GGA-PBEsol predicts that Mo2In2C (space group P63/mmc) (+1% biaxial strain in the (0001) plane) has a volume of 16.5 Å³ per atom.
GGA-PBEsol predicts that NaYbF3 (space group Pm-3m) has a volume of 15.8 Å³ per atom.
BEEF-vdW gives TiMnAg6 (space group P4/mmm) a volume of 18.4 Å³ per atom.
optB88-vdW gives HfZrS2Se2 (space group C2/m) a volume of 24.1 Å³ per atom.
SevenNet-l3i5 (machine-learned potential) gives NaUS4 (space group R-3m) a volume of 22.9 Å³ per atom.
SevenNet-0 (machine-learned potential) predicts that Ti2V3Mo (space group R-3m) (remark: doubtful: it relaxed to a cell whose proportions differ from the given one's by over 8%) has a volume of 15.4 Å³ per atom.
LDA predicts that Mg4Sc5Ni (space group P4/mmm) (+1% uniaxial strain along [001]) has a volume of 20.5 Å³ per atom.
r²SCAN gives BAl3P2As2 (space group Cmm2) a volume of 19.2 Å³ per atom.
GGA-PBEsol gives IrCo6 (space group R-3m) a volume of 11.2 Å³ per atom.
r²SCAN gives SrNbAsO2 (space group P4/mmm) a volume of 17.4 Å³ per atom.
GGA-PBEsol predicts that Sc2TiAs3 (space group I4/mmm) has a volume of 18.7 Å³ per atom.
r2SCAN+rVV10 gives germanium selenide (GeSe) (space group Pmma) a volume of 28.9 Å³ per atom. In the lab, GeSe (Pnma) shows a volume of 22.57 Å³/atom (diffraction).
GGA-PBEsol predicts that Na4TaNb3N8 (space group P-4) has a volume of 15.5 Å³ per atom.
Stillinger-Weber (force field) gives Hg3SeTe2 (space group I-4m2) (at 4 GPa) a volume of 29.4 Å³ per atom.
PET-OMAD-S+D3(BJ) (machine-learned potential) predicts that Tl4SnSe8 (space group R3m) (-2.25% uniaxial strain along [0001]) has a volume of 26.9 Å³ per atom.
PET-OMAD-S+D3(BJ) (machine-learned potential) gives GaAlS3 (space group Cmc2_1) (-1.5% biaxial strain in the (010) plane) a volume of 18.1 Å³ per atom.
SevenNet-0+D3(BJ) (machine-learned potential) predicts that Na2ReF6 (space group P-3m1) has a volume of 13.0 Å³ per atom.
r²SCAN gives Pb4CaTe5 (space group R-3m) a volume of 34.6 Å³ per atom.
GGA-PBEsol gives Co5Al (space group P-62m) (at 4 GPa) a volume of 10.5 Å³ per atom.
r²SCAN predicts that HfTiMo2N2 (space group Pm) has a volume of 12.7 Å³ per atom.
PET-OMAD-S (machine-learned potential) predicts that Mg3TiRh4 (space group P4/mmm) (+1.2% uniaxial strain along [001]) has a volume of 14.5 Å³ per atom.
SevenNet-0 (machine-learned potential) predicts that Sr5Bi2OSe (space group P4/mmm) has a volume of 32.6 Å³ per atom.
PET-MAD-S 1.6 (machine-learned potential) gives SnSiGeO6 (space group P1) (+0.8% biaxial strain in the (010) plane) a volume of 14.7 Å³ per atom.
r²SCAN predicts that hafnium silicate (HfSiO4) (space group Cmmm) has a volume of 10.1 Å³ per atom. When HfSiO4 (I41/amd) is measured, the volume is 10.73 Å³/atom (diffraction).
rev-vdW-DF2 gives beta-quartz germanium dioxide (space group P6_222) a volume of 16.7 Å³ per atom. In experiments on GeO2 (P42/mnm), the volume is 9.23 Å³/atom (diffraction).
PET-OMAD-S (machine-learned potential) gives AgCu2S2O10 (space group C2/m) (at 2.5 GPa) (remark: doubtful: a label or description may not fit the structure that was computed) a volume of 11.4 Å³ per atom.
r²SCAN gives chalcopyrite copper indium telluride (-1.5% uniaxial strain along [001]) a volume of 30.2 Å³ per atom. Experiment gives unstrained CuInTe2 (I-42d) a volume of 29.33 Å³/atom (diffraction).
PET-OMat-S (machine-learned potential) gives ScTiFe2C (space group P4/mmm) a volume of 12.5 Å³ per atom.
LDA gives Hf3Pd (space group Pm-3n) a volume of 18.7 Å³ per atom.
r²SCAN predicts that HfMoZr4N6 (space group Pm) (+2.4% uniaxial strain along [001]) has a volume of 11.8 Å³ per atom.
HSE06 predicts that TaMoCo3Cu (space group R3m) has a volume of 13.2 Å³ per atom.
TM gives Zr4C2SbS (space group P-6m2) a volume of 16.5 Å³ per atom.